With MACE-MPA-0 (machine-learned potential), we obtain for MnFePt3Ni3 [P4mm] (remark: without LO-TO splitting) a top optical phonon of 243 cm⁻¹.
With GGA-PBE, we obtain for Na2Nb2O3S3 [R3] a calculated band gap of 1.12 eV.
With r²SCAN, we obtain for Ca3Co2TiO8 [P21] a largest spin moment on one atom of 3.010 μB.
With PW91, we obtain for Ba2CrMnO6 [P-3m1] (+2% (0001) biaxial strain) a net moment of 0.36 μB per atom.
With GGA-PBEsol, we obtain for GaAl3N4 [C2/m] (+2% biaxial strain in (001), no Poisson relaxation) a mean distance to the nearest neighbour of 1.927 Å, a shortest distance from Ga to its first shell of neighbours of 1.946 Å and a longest distance from Ga to its first shell of neighbours of 1.947 Å.
With PET-OMat-S (machine-learned potential), we obtain for MnCoB2 [I-4m2] (remark: without LO-TO splitting) a top optical phonon of 738 cm⁻¹.
Experiment gives NbZn3 (Pm-3m) a volume of 15.22 Å³/atom (diffraction). Calculations on L12 NbZn3 with GGA-PBE yield a volume of 15.1 Å³ per atom.
With rSCAN, we obtain for RuCoNi [P3m1] a calculated band gap of 0.00 eV.
Calculations on Ca3AsBi [Pm-3m] with LDA+SOC yield a volume of 31.3 Å³ per atom.
As measured, Li8SnO6 (R-3) has a volume of 8.77 Å³/atom (diffraction). With PET-OMAD-S (machine-learned potential), we obtain for Li8SnO6 [R-3] a volume of 8.7 Å³ per atom.
With GGA-PBEsol, we obtain for Pt4Ni2Ge3 [Amm2] a lattice constant a of 3.257 Å, a lattice constant b of 11.75 Å, a lattice constant c of 6.720 Å, a density of 14.41 g/cm³ and a mean distance to the nearest neighbour of 2.449 Å.
Calculations on B4NP3 [R3m] with r²SCAN (remark: doubtful) yield a mean electron mass of 0.38 electron masses.